1. Mo₃Ta₄ (I4/mmm): EAM (force field) elastic tensor component C44 96.15 GPa, isotropic Poisson ratio (VRH) 0.327, polycrystalline longitudinal sound velocity 4.775 km/s, transverse wave speed cT in a polycrystalline solid 2.423 km/s, Debye temperature derived from elastic moduli 315.0 K
2. NiPd₂Fe₄Mn (P4/mmm), +2.4% strain applied along the [100] axis: r2SCAN DOS near EF (about ±0.2 eV) 0.657 states/eV per atom, DOS spin polarization near EF -60.09 %, highest spin magnetic moment among all atomic sites 3.571 μ_B, energy difference ΔE with respect to the unstrained lattice 4.585 meV atom⁻¹, uniaxial stress (tension positive) 4.317 GPa
3. orthorhombic TiNiSi (Pnma), +1% uniaxial strain along [100]: r2SCAN volume 13.0 Å³/atom [expt.: unstrained TiNiSi (Pnma): volume = 13.19 Å³/atom (diffraction)]
4. Bi₂FeSrO₆ (R3), +1% strain applied along the [0001] axis: HSE06 highest spin magnetic moment among all atomic sites 4.180 μ_B